* In5Ga2Sb3As4 (R3m), -2.4% uniaxial strain along [0001]: r²SCAN+D3(BJ) energy relative to the unstrained cell 4.992 meV/atom, uniaxial stress, positive in tension -2.265 GPa
* RbKAu4P2 (I-4): rMS-RPBEl (remark: doubtful: it relaxed to a cell whose proportions differ from the given one's by over 8%) theoretical smallest direct gap 1.400 eV
* RbKAgP (P2₁/m): GGA-PBEsol shear modulus (Hill average) 11.32 GPa, Young's modulus (Hill average) 29.28 GPa, Poisson's ratio (Hill average) 0.293, longitudinal speed of sound in a polycrystal 3.187 km/s, transverse speed of sound in a polycrystal 1.726 km/s, elastic Debye temperature 187.2 K
* SeOF2 (P21/m): optB86b-vdW volume 15.7 Å³ per atom [experiment: SeOF2 (Pca21): volume 16.44 Å³/atom (diffraction)]
* RuPdP (F-43m): SCAN volume 14.2 Å³ per atom
* PtCo₃Al₄ (P4/mmm): HSE (remark: without LO-TO splitting) top optical phonon 437 cm⁻¹
* In5Ga2P3As4 (R3m): HSE energy of formation -0.34 eV per atom
* Ti2Pd3 (C2/m): LDA (remark: doubtful: it includes the strain energy of another functional's geometry) energy of formation -0.59 eV per atom
* Cs4OBrI (I4mm): HSE mean electron mass 0.39 electron masses
* GaAl₃SeTe₅ (Pm), using the GaSb₃SeTe₅ cell parameters: HSE theoretical smallest direct gap 1.199 eV
* wurtzite ZnTe: HSE theoretical band gap 2.28 eV [experiment: ZnTe (P63mc): band gap 2.3 eV (nanostructure, micro-photoluminescence of single nanowires at room temperature)]
* Ta₂IrPtCu₂Al₂ (P-4m2), using the Zr₂IrPtCu₂Al₂ cell parameters: r²SCAN density of states within about 0.2 eV of the Fermi level 0.386 states/eV per atom